Within DFT (r2SCAN), CaNi2B2O6 in I-42m is found to have a magnetization M of 0.00 μB per atom.
GaAl4BN6 in Cm was studied in PBE+D3, where its calculated minimum direct band gap equals 3.454 eV.
PbCr3O4F6 in Fm-3m was studied in PBE+U, where its magnetization M equals 0.43 μB per atom.
Within DFT-PBE, Zr8CN7 in C2/m (uniaxially strained by +3.6% along [100]) is found to have an a-axis length of 21.16 Å, a b-axis length of 3.378 Å, a c-axis lattice parameter of 5.604 Å, a crystal density of 6.994 g/cc, a ⟨dNN⟩ of 2.287 Å and a minimum first-shell distance around Zr of 2.283 Å.
Within HSE03, Sc2YInO6 in R3 is found to have a calculated VBM–CBM gap of 5.04 eV.
Within PET-OMat-S (machine-learned potential), La2PtZn in P4/mmm is found to have a G_Hill of 14.35 GPa, an aggregate Young's modulus Y (VRH) of 39.78 GPa, a C11 of 91.72 GPa, a C12 of 50.12 GPa, a C13 of 45.55 GPa and a C33 of 66.53 GPa.
Within hybrid DFT (HSE06), ordered PbS0.5Se0.5 in R-3m is found to have a calculated VBM–CBM gap of 0.92 eV. Experiment gives PbS0.5Se0.5 (alloy, Fm-3m) a band gap of 0.33 eV (300 K).
Within LAK, DyFeCo4 in P-6m2 is found to have a magnetization M of 2.31 μB per atom.
Li3LaPAs in P3m1 was studied in AM05, where its lowest optical phonon frequency at Γ (imaginary shown as negative) equals 105.1 1/cm.
Within hybrid DFT (HSE06), SrMnO3 in P63/mmc (in the BaMnO3 lattice) is found to have a calculated VBM–CBM gap of 2.81 eV. As measured, SrMnO3 (4H hexagonal perovskite, P63/mmc) has a band gap of 2.5 eV (film, UV-Vis transmission).
Ta2O5 in Cmmm was studied in HSE06@PBE, where its calculated VBM–CBM gap equals 3.95 eV. Experiment gives Ta2O5 (phase not stated) a band gap of 3.85 eV (crystalline).
Within r2SCAN+rVV10, TaTe2 in R-3m is found to have a calculated VBM–CBM gap of 0.00 eV. In the lab, TaTe2 (C2/m) shows a band gap of 0 eV (metallic, no gap).
LaYAl2O6 in I-42m was studied in DFT (LDA), where its calculated VBM–CBM gap equals 3.49 eV.
Within PBE+D3, CdZnSeTe in P3m1 (uniaxially strained by +1.6% along [11-20]) (remark: without LO-TO splitting) is found to have a highest Γ-point phonon frequency of 229 1/cm.
Within PET-OMat-S (machine-learned potential), TiWN2 in Pmm2 is found to have a formation energy of -1.06 eV per atom.
A nanosheet of AlN (+1.6% uniaxial strain along the shortest lattice vector) was studied in DFT-PBEsol, where its ionization energy equals 5.41 eV.
A sheet of InAl2GaSe6 was studied in DFT-PBE, where its a-axis length equals 3.810 Å, its b-axis length equals 7.356 Å, its ⟨dNN⟩ equals 2.456 Å, its thickness excluding van der Waals radii equals 6.253 Å, its minimum first-shell distance around In equals 2.680 Å and its largest In–ligand distance in the first coordination shell equals 2.741 Å.
MgCu4O5 in I-4m2 was studied in PET-OMat-S (machine-learned potential), where its G_Hill equals 20.58 GPa, its aggregate Young's modulus Y (VRH) equals 58.64 GPa, its C11 equals 188.1 GPa, its C12 equals 91.00 GPa, its C13 equals 125.6 GPa and its C33 equals 128.1 GPa.
Within DFT-PBE, Ga3In2PAs4 in R3m is found to have a volume per atom of 25.5 A^3/atom.
Within DFT (r2SCAN), a nanosheet of InBiPCl (remark: doubtful) is found to have a conduction band minimum below the vacuum level of 5.06 eV.
CrFe2CoNi8 in P4/mmm was studied in MACE-MPA-0 (machine-learned potential) (remark: without LO-TO splitting), where its highest Γ-point phonon frequency equals 262 1/cm.
A nanosheet of ordered Ge0.5Sn0.5Se2 (strained +3.2% along both in-plane axes) was studied in DFT-PBE, where its harmonic average of the effective mass of holes over crystal directions equals 0.441 mₑ, its strain energy Es equals 19.23 meV/atom and its average in-plane stress σ2D (+ tensile, − compressive) equals 2.221 N/m.
Co2FeSn in Fm-3m (in the Os2FeSn lattice) was studied in DFT-PBEsol, where its ⟨dNN⟩ equals 2.678 Å and its average Co-site bond length (8 nearest neighbors) equals 2.678 Å.
Within HSE06@PBE, ordered Ge0.5Si2.5N4 in R-3m (+0.8% isotropic strain within the (0001) plane) is found to have a calculated VBM–CBM gap of 3.50 eV.